Calculated properties

According to r²SCAN+U, CoO2 [Pa-3] has a maximum on-site magnetic moment of 2.58 μB and a spontaneous magnetization of 0.00 T.
According to r²SCAN+rVV10, NaAgBi2Te4 [Imma] has a computed E_g of 0.23 eV.
According to hybrid DFT (HSE06), NaMoF4 [I41md] has a computed E_g of 4.29 eV.
At the DFT (r2SCAN) level, Ca2EuSbO6 [R3] shows a ΔE_f of -2.73 eV atom⁻¹.
According to DFT (r2SCAN), EuMg(CO3)2 [Pmc21] (remark: the magnetic order is undecided) has a maximum on-site magnetic moment of 6.71 μB, a spontaneous magnetization of 0.74 T and an energy by which FM order is favored over the best competing order of 0.0 meV per magnetic atom.
According to DFT (r2SCAN), Be10Al2C5N2 [R3m] has a density of 2.70 g/cm³, a decomposition energy ΔE_d (compound minus competing phases) of 27 meV/atom, an energy of cohesion of 5.43 eV atom⁻¹ and an electronic DOS g(E_F) of 0.02 per eV per atom.
According to hybrid DFT (HSE06), Yb3Lu4O9 [C2/m] has a ΔE_f of -3.31 eV atom⁻¹.
According to hybrid DFT (HSE06), Ag2GeS3 [Cmc21] has a ΔE_f of -0.31 eV atom⁻¹. In experiments on Ag2GeS3 (Cmc21), the formation enthalpy is -198 kJ/mol (298 K, EMF).
At the r²SCAN+U level, K4V7SbO20 [Pm] shows a maximum on-site magnetic moment of 0.69 μB, a spontaneous magnetization of 0.00 T and an energy by which FM order is favored over the best competing order of -3 meV per magnetic atom.
According to DFT (r2SCAN), CoMnSi2N4 [I-4] has a computed E_g of 1.08 eV.
At the r²SCANh level, KMn4AsS3 [Amm2] shows a total magnetic moment per atom of 0.00 μ_B/atom.
At the DFT (r2SCAN) level, KZnMnF6 [Fddd] shows a total magnetic moment per atom of 0.44 μ_B/atom.
According to r²SCAN, by a search for non-collinear orders, Sc2Mn3Rh [P63/mmc] has a total magnetic moment allowing for noncollinear order of 2.47 μB per formula unit.
According to DFT (r2SCAN), NaCuS [P63/mmc] has a density of 3.71 g/cm³, a decomposition energy ΔE_d (compound minus competing phases) of 12 meV/atom and an energy of cohesion of 3.44 eV atom⁻¹.
According to DFT (r2SCAN), WOF4 [I4] has an average volume per atom of 14.2 Å3/atom. As measured, WOF4 (C2/m) has a volume of 14.86 Å³/atom (diffraction).
According to DFT (r2SCAN), Cu2GeO4 [I-42m] has a computed smallest direct gap of 0.85 eV.